First-principles data

## Ge$_{2}$Te$_{3}$ in No. 162, (10$\bar{1}$3)-oriented surface
r2SCAN meta-GGA results
work function: 4.90 eV

## Th-Ni-Sn compound ThNiSn in No. 62
r2SCAN meta-GGA results
volume: 21.9 Å³ per atom
experimental value: ThNiSn (F-43m): volume 23.31 Å³/atom (diffraction)

## Pa2AlGe5 in P4/mmm
r2SCAN meta-GGA results
bulk modulus: 110 GPa

## AgGaAlP5 in I-4, (110) surface
r2SCAN meta-GGA results
ionization potential: 5.19 eV

## Th3P4-type titanium(IV) nitride, carriers: holes
a model fitted to full electron-phonon transport (PBEsol, on bands fitted to HSE06's, with spin-orbit coupling) results
peak power factor with holes: 13 μW/(cm K²)

## Cu$_{3}$Ta$_{7}$O$_{19}$ (copper tantalum oxide) in No. 193
r2SCAN+U results
density: 8.85 g/cm³
energy above competing phases: 35 meV/atom

## AlSi$_{8}$As in No. 31
r2SCAN+rVV10 results
volume: 20.6 Å³ per atom

## lutetium gallium garnet in No. 230
r2SCAN meta-GGA results
computed band gap: 4.05 eV
experimental value: optical gap 5.53 eV (295 K, absorption onset)

## Cs$_{2}$TeSe$_{2}$ in No. 36
r2SCAN meta-GGA results
electronic permittivity by r2SCAN: 5.68

## RbSn$_{16}$Si$_{3}$Sb$_{3}$ in No. 160
r2SCAN meta-GGA results
density: 5.04 g/cm³
energy above competing phases: 172 meV/atom
cohesive energy: 3.14 eV/atom

## ZnGa$_{2}$GeP$_{4}$ in No. 82
evGW0 results
computed band gap: 1.89 eV

## stannite Cu2HgSiTe4 in I-42m, temperature: 300
Boltzmann equation in r2SCAN results
mean lattice thermal conductivity at 300 K by the Boltzmann equation in r2SCAN: 2.48 W/(m K)
lattice thermal conductivity in its worst direction at 300 K by the Boltzmann equation in r2SCAN: 2.06 W/(m K)
ratio of the best direction's lattice thermal conductivity to the worst's at 300 K by the Boltzmann equation in r2SCAN: 1.31
mean width of the phonons, as a share of their frequency, at 300 K by the Boltzmann equation in r2SCAN: 2.33 %
share of the lattice thermal conductivity that is tunnelling between modes at 300 K by the Boltzmann equation in r2SCAN: 3.29 %

## Co$_{4}$GeB in No. 62
r2SCAN+DMFT at 600 K with a fixed double counting results
daylight transmittance of a metal's 10 nm film by DMFT: 29 %
paramagnet's gap in DMFT's optics: 0.0 eV
weight of the conductivity under 0.5 eV by DMFT, as a share of the bands': 89 %
absorption coefficient at 5000 nm by DMFT: 31.3 per μm
reflectance at 5000 nm by DMFT: 86 %
solar absorptance of a flat surface by DMFT: 43 %

## vacancy-ordered double perovskite Cs2SnCl6 in Fm-3m
r2SCAN meta-GGA results
energy of formation: -1.80 eV per atom

## Mn8InSn3S16 in Pmmm, (121) surface
r2SCAN meta-GGA results
remark: perhaps lowered by a distortion
surface energy: 0.57 J/m²

## Ti-Bi compound Ti$_{3}$Bi in No. 167
DFT (PBEsol) results
density: 8.13 g/cm³
energy above competing phases: 18 meV/atom
states at Fermi level: 1.60 per eV per atom

## CrTiNbO$_{6}$ (chromium titanium niobium oxide) in No. 149
r2SCAN meta-GGA results
energy of formation: -2.88 eV per atom

## cesium phosphate in No. 62
r2SCAN meta-GGA results
electronic permittivity: 2.70
lowest optical vibration at Γ: 30 cm⁻¹
highest vibration at Γ, with the longitudinal shift: 1034 cm⁻¹

## KZnGaSi$_{3}$As$_{2}$Se in No. 156
r2SCAN meta-GGA results
density: 3.89 g/cm³
energy above competing phases: 86 meV/atom
cohesive energy: 3.47 eV/atom

## cadmium diarsenide in No. 92, temperature: 300, bands: hse06, carriers: holes, doping: 19
strained cells' levels (r2SCAN, without spin-orbit coupling) results
holes' deformation potential: 0.9 eV

## Cu$_{3}$Se$_{4}$ (copper selenide) in No. 166, (11$\bar{2}$6)-oriented surface
r2SCAN+rVV10 results
remark: perhaps lowered by a distortion
surface energy: 0.42 J/m²

## La$_{2}$TiNbO$_{3}$N$_{3}$ in No. 4
HSE06 hybrid DFT results
net moment: 0.00 μB per atom

## Ag2InAlTe4 in P2221, (001) surface
r2SCAN meta-GGA results
surface energy: 0.35 J/m²

## Cr$_{3}$N (chromium nitride) in No. 182, (10$\bar{1}$1)-oriented surface, spin-paired calculation
DFT (PBEsol) results
work function: 4.13 eV